Calculated properties

LiSc2InS4 (lithium scandium indium sulfide) (R-3m) was studied in r2SCAN, where its magnetic moment equals 0.0 μB/atom. Mg2IrTcO6 (R3) was studied in r2SCAN, where its formation energy equals -1.9 eV/atom. Within r²SCAN with the gap of HSE06, with independent particles, Cu4B4TeSe7 (P1) (gap: HSE06, wavelength: 450, period: 100, width: 30, height: 150) is found to have a film's refractive index n at 450 nm of 3.35 and a film's extinction coefficient k at 450 nm of 0.01. Within r2SCAN, Na4AgPO4 (P21/c) is found to have a volume of 15 Å³/atom. BiPtSbO6 (P312) was studied in a learned potential, on a structure that the potential relaxed and DFT didn't, where its volume by a learned potential, on a structure that it relaxed and DFT didn't equals 13.08 Å³ per atom, its formation energy by a learned potential, on a structure that it relaxed and DFT didn't equals -1.205 eV per atom and its energy above rivals by a learned potential, on a structure that it relaxed and DFT didn't equals 13 meV per atom. ZrNb8 (R-3) was studied in r2SCAN, where its logarithmic mean energy of the phonons that couple in r2SCAN equals 10.5 meV, its London penetration depth without defects in r2SCAN equals 57 nm, its coherence length without defects in r2SCAN equals 6 nm, its spread of the superconducting gap over the Fermi surface in r2SCAN equals 16 % and its product of λ and the phonons' mean square energy in r2SCAN equals 415 meV². Within r2SCAN, BeGeN2 (P-42c) is found to have a theoretical band gap of 3.8 eV. Measurements on BeGeN2 (Pmc21) find a band gap of 4.9 eV (powder, diffuse reflectance). holmium dodecaboride (Fm-3m) was studied in r2SCAN, where its product of λ and the phonons' mean square energy in r2SCAN equals 1091 meV² and its logarithmic mean energy of the phonons that couple in r2SCAN equals 40.0 meV. Sc2PdB3C3Bi (P-6) was studied in r2SCAN (remark: without scattering by electrons), where its lattice thermal conductivity along a at 300 K by the Boltzmann equation in r2SCAN equals 29.52 W/(m K), its lattice thermal conductivity along b at 300 K by the Boltzmann equation in r2SCAN equals 29.52 W/(m K), its lattice thermal conductivity along c at 300 K by the Boltzmann equation in r2SCAN equals 2.39 W/(m K), its mean lattice thermal conductivity with one isotope of each element at 300 K by the Boltzmann equation in r2SCAN equals 25.41 W/(m K) and its lattice thermal conductivity in its best direction at 300 K by the Boltzmann equation in r2SCAN equals 29.52 W/(m K). AgGe2P3 (Cmc21) was studied in HSE06+D3, where its theoretical least direct gap equals 1.24 eV, its density equals 4.74 g/cm³ and its energy above competing phases equals 161 meV/atom. Within r2SCAN, the (311) surface of CuSc2Te4 (Fd-3m) is found to have a surface energy of 0.5 J/m2. Within r²SCAN+rVV10, RbScO2 (rubidium scandium oxide) (P6_3/mmc) is found to have a bulk modulus of 110 GPa.